First-principles data

| formula | space group | system | method | result | measured |
|---|---|---|---|---|---|
| berthierite (FeSb2S4) | Pnma | -2.4% biaxial strain in the (001) plane | r2SCAN | a-axis lattice constant 11.02 angstrom; cell length b 3.556 angstrom; c lattice constant 14.14 angstrom; ρ_calc 5.123 g/cc; average distance from each atom to its closest neighbor 2.355 angstrom; shortest Fe–neighbor distance in the first coordination shell 2.251 angstrom | FeSb2S4 (orthorhombic berthierite, Pnma): a = 11.385, b = 3.765, c = 14.147 Å (Pnma setting, powder XRD, on the paper's own axes); unstrained FeSb2S4 (berthierite, Pnma): density 4.6 g/cm³ |
| orthorhombic Sn2S3Se | Ima2 | under biaxial strain of +0.5% in the (001) plane | PBE | a-axis lattice constant 7.644 angstrom; cell length b 10.69 angstrom; c lattice constant 7.460 angstrom; ρ_calc 4.494 g/cc; average distance from each atom to its closest neighbor 2.623 angstrom; shortest Sn–neighbor distance in the first coordination shell 2.598 angstrom | - |
| monoclinic Cu2In2Se3S | C2 | - | PBE | a-axis lattice constant 13.00 angstrom; cell length b 5.784 angstrom; c lattice constant 5.788 angstrom; ρ_calc 5.330 g/cc; average distance from each atom to its closest neighbor 2.415 angstrom; conventional unit cell angle β 116.4 ° | - |
| monoclinic HfTi2IrSi4 | Pm | under biaxial strain of +1.5% in the (001) plane | PBEsol | a-axis lattice constant 5.051 angstrom; cell length b 3.836 angstrom; c lattice constant 6.169 angstrom; ρ_calc 8.042 g/cc; average distance from each atom to its closest neighbor 2.521 angstrom; shortest Ti–neighbor distance in the first coordination shell 2.513 angstrom | - |
| Ti2Zr2MoC5 | R3m | +3% biaxial strain in the (0001) plane | PBEsol | a-axis lattice constant 3.240 angstrom; c lattice constant 37.82 angstrom; ρ_calc 6.290 g/cc; average distance from each atom to its closest neighbor 2.234 angstrom; shortest Ti–neighbor distance in the first coordination shell 2.214 angstrom; largest Ti–ligand distance in the first coordination shell 2.235 angstrom | - |
| orthorhombic GeSi3O8 | Cmmm | uniaxial [010] strain of -1.5% | PBE | a-axis lattice constant 6.036 angstrom; cell length b 6.007 angstrom; c lattice constant 5.524 angstrom; ρ_calc 4.724 g/cc; average distance from each atom to its closest neighbor 1.793 angstrom; shortest Si–neighbor distance in the first coordination shell 1.779 angstrom | - |
| trigonal HfNbAlC | P-3m1 | - | r2SCAN | a-axis lattice constant 3.185 angstrom; c lattice constant 14.12 angstrom; ρ_calc 8.314 g/cc; average distance from each atom to its closest neighbor 2.385 angstrom; shortest Hf–neighbor distance in the first coordination shell 2.235 angstrom; largest Hf–ligand distance in the first coordination shell 2.235 angstrom | - |
| tetragonal SrTi2SnO6 | P4/mmm | - | PBEsol | a-axis lattice constant 3.895 angstrom; c lattice constant 7.797 angstrom; ρ_calc 5.589 g/cc; average distance from each atom to its closest neighbor 2.107 angstrom | - |
| WMoO4 | P-6m2 | - | PBE+D3(BJ) | a-axis lattice constant 2.823 angstrom; c lattice constant 10.00 angstrom; ρ_calc 8.271 g/cc; average distance from each atom to its closest neighbor 2.043 angstrom; shortest Mo–neighbor distance in the first coordination shell 2.038 angstrom; largest Mo–ligand distance in the first coordination shell 2.038 angstrom | - |
| rhombohedral MgCdS2 | R3m | under biaxial strain of +1% in the (0001) plane | PBEsol | a-axis lattice constant 4.106 angstrom; c lattice constant 19.65 angstrom; ρ_calc 3.488 g/cc; average distance from each atom to its closest neighbor 2.472 angstrom; shortest Mg–neighbor distance in the first coordination shell 2.445 angstrom; largest Mg–ligand distance in the first coordination shell 2.474 angstrom | - |
| monoclinic Hf3TiO8 | P2/m | under biaxial strain of -0.5% in the (100) plane | PBE | a-axis lattice constant 4.837 angstrom; cell length b 3.170 angstrom; c lattice constant 9.576 angstrom; ρ_calc 8.044 g/cc; average distance from each atom to its closest neighbor 2.044 angstrom; shortest Ti–neighbor distance in the first coordination shell 1.969 angstrom | - |
| MnP-type cobalt arsenide | - | - | PBE | a-axis lattice constant 5.266 angstrom; cell length b 3.494 angstrom; c lattice constant 5.861 angstrom; ρ_calc 8.245 g/cc; average distance from each atom to its closest neighbor 2.313 angstrom; shortest As–neighbor distance in the first coordination shell 2.313 angstrom | a = 5.282, b = 3.488, c = 5.865 Å (powder X-ray diffraction, on the paper's own axes), density 8.22 g/cm³ (orthorhombic, 298 K) |
| orthorhombic strontium orthoplumbate (Sr2PbO4) | Pbam | uniaxial [100] strain of -0.75% | PBEsol | a-axis lattice constant 6.104 angstrom; cell length b 10.13 angstrom; c lattice constant 3.510 angstrom; ρ_calc 6.833 g/cc; average distance from each atom to its closest neighbor 2.281 angstrom; shortest Pb–neighbor distance in the first coordination shell 2.129 angstrom | Sr2PbO4 (Pbam): a = 6.155, b = 10.06, c = 3.498 Å (diffraction, on the paper's own axes) |
| orthorhombic ScInAlN3 | Imm2 | uniaxial [001] strain of -1% | PBEsol | a-axis lattice constant 3.103 angstrom; cell length b 4.489 angstrom; c lattice constant 9.209 angstrom; ρ_calc 5.924 g/cc; average distance from each atom to its closest neighbor 2.119 angstrom; shortest Sc–neighbor distance in the first coordination shell 2.135 angstrom | - |
| monoclinic CuGaW2O8 | C2/c | - | r2SCAN | a-axis lattice constant 9.225 angstrom; cell length b 11.37 angstrom; c lattice constant 4.935 angstrom; ρ_calc 8.071 g/cc; average distance from each atom to its closest neighbor 1.884 angstrom; conventional unit cell angle β 90.67 ° | - |
| TiNb2CN2 | I4mm | -0.8% uniaxial strain along [001] | PBE | a-axis lattice constant 3.115 angstrom; c lattice constant 13.06 angstrom; ρ_calc 7.175 g/cc; average distance from each atom to its closest neighbor 2.141 angstrom; shortest Nb–neighbor distance in the first coordination shell 2.172 angstrom; largest Nb–ligand distance in the first coordination shell 2.253 angstrom | - |
| cubic perovskite BaMoO3 | - | at 10 GPa | PBE | a-axis lattice constant 3.992 angstrom; ρ_calc 7.340 g/cc; average distance from each atom to its closest neighbor 2.162 angstrom; shortest Mo–neighbor distance in the first coordination shell 1.996 angstrom; largest Mo–ligand distance in the first coordination shell 1.996 angstrom; ΔV/V -4.911 % | BaMoO3 (cubic perovskite, Pm-3m) at ambient pressure: density 7.08 g/cm³ (theoretical density); BaMoO3 (perovskite type, Pm-3m) at ambient pressure: a = 4.04 Å |
| CaMgF4 | Cmmm | +3.6% uniaxial strain along [100] | PBE | a-axis lattice constant 7.229 angstrom; cell length b 7.131 angstrom; c lattice constant 3.270 angstrom; ρ_calc 2.765 g/cc; average distance from each atom to its closest neighbor 2.091 angstrom; shortest Ca–neighbor distance in the first coordination shell 2.270 angstrom | - |
| orthorhombic PdAg5Sn2 | Pmm2 | - | PBE | a-axis lattice constant 4.808 angstrom; cell length b 5.935 angstrom; c lattice constant 5.271 angstrom; ρ_calc 9.750 g/cc; average distance from each atom to its closest neighbor 2.907 angstrom | - |
| hexagonal Zr5Ge3 | P6_3/mcm | uniaxial [0001] strain of +2% | PBEsol | a-axis lattice constant 7.992 angstrom; c lattice constant 5.663 angstrom; ρ_calc 7.146 g/cc; average distance from each atom to its closest neighbor 2.758 angstrom; shortest Ge–neighbor distance in the first coordination shell 2.733 angstrom; largest Ge–ligand distance in the first coordination shell 3.342 angstrom | unstrained Zr5Ge3 (D8_8, P63/mcm): a = 8.01 Å; unstrained Zr5Ge3 (Mn5Si3 type, P63/mcm): density 7.29 g/cm³ (x-ray density) |
| orthorhombic Sr2Cu3InO7 | Pmmm | at 2 GPa | PBE | a-axis lattice constant 3.648 angstrom; cell length b 3.875 angstrom; c lattice constant 11.46 angstrom; ρ_calc 6.078 g/cc; average distance from each atom to its closest neighbor 2.045 angstrom; shortest In–neighbor distance in the first coordination shell 2.319 angstrom | - |
| Ruddlesden–Popper Li2SrNb2O7 | I4/mmm | - | PBEsol | a-axis lattice constant 3.949 angstrom; c lattice constant 18.00 angstrom; ρ_calc 4.726 g/cc; average distance from each atom to its closest neighbor 2.027 angstrom; shortest Sr–neighbor distance in the first coordination shell 2.733 angstrom; largest Sr–ligand distance in the first coordination shell 2.792 angstrom | a = 3.958, c = 18.011 Å (diffraction) |
| orthorhombic yttrium niobate (YNbO4) | Cmmm | at 3 GPa | r2SCAN | a-axis lattice constant 6.875 angstrom; cell length b 7.065 angstrom; c lattice constant 3.221 angstrom; ρ_calc 5.217 g/cc; average distance from each atom to its closest neighbor 2.015 angstrom; shortest Nb–neighbor distance in the first coordination shell 1.931 angstrom | YNbO4 (β-fergusonite, C2/c) at ambient pressure: density 5.57 g/cm³ (calculated from cell) |
| tetragonal RbBa4Sb3O | I4/mcm | under biaxial strain of +2% in the (001) plane | PBE | a-axis lattice constant 9.235 angstrom; c lattice constant 16.46 angstrom; ρ_calc 4.807 g/cc; average distance from each atom to its closest neighbor 2.905 angstrom; shortest O–neighbor distance in the first coordination shell 2.544 angstrom; largest O–ligand distance in the first coordination shell 2.544 angstrom | unstrained RbBa4Sb3O (I4/mcm): a = 8.937 Å (X-ray diffraction) |